Simulation summary

Al2As3Ga2Sb [#25], +1.5% biaxial strain in the (001) plane, other dimensions held by HSE06 -> average nearest-neighbor distance 2.520 angstrom, shortest bond length from Sb to its first coordination sphere 2.629 angstrom, longest center-to-vertex distance in the Sb coordination polyhedron 2.639 angstrom
MgS3Se3Zn5 [#156], +2.4% biaxial strain in the (0001) plane by r2SCAN -> low-frequency dielectric constant 9.1
Cd2Si2P3Bi [C2] by HISS -> calculated band-gap energy 1.46 eV
CS3Sc4 [#65] by PBEsol -> calculated band-gap energy 0.00 eV
Ca4GeTe5 [#139] by r2SCAN -> mean atomic volume 31.5 Å³ per atom
Ir2TaV [#119] by HSE06 (remark: without LO-TO splitting) -> ω_max(Γ) 288 cm⁻¹
chromium silicon tritelluride (CrSiTe3) [#148], +2.4% uniaxial strain along [1-100], other dimensions held by r²SCAN+rVV10 -> magnetic moment per atom 0.60 μ_B/atom; vs measured: unstrained CrSiTe3 (layered van der Waals honeycomb, R-3): saturation moment per atom = 0.6 μB (single crystal, 2 K, isothermal magnetization)
molybdenum(IV) telluride (MoTe2) [#186] by r²SCAN+rVV10 (remark: without LO-TO splitting) -> ω_max(Γ) 294 cm⁻¹; vs measured: MoTe2 (P63/mmc): highest zone-centre phonon = 290 cm⁻¹ (micro-Raman)
Br4Cl2NaTeTl [#5] by HLE16 -> average electronic part of the relative permittivity 3.093, static refractive index n(0) averaged over directions 1.759
B3N4Sc [#115], on the lattice of AlB3N4 by HSE06 -> calculated direct band gap 2.510 eV
MoPt2S6 [#12] by r²SCAN+rVV10 -> minimum optical phonon frequency ω_min at the Γ point (imaginary modes negative) 59.64 cm⁻¹
SrY3Zn2 [#123] by HSE06 -> calculated band-gap energy 0.00 eV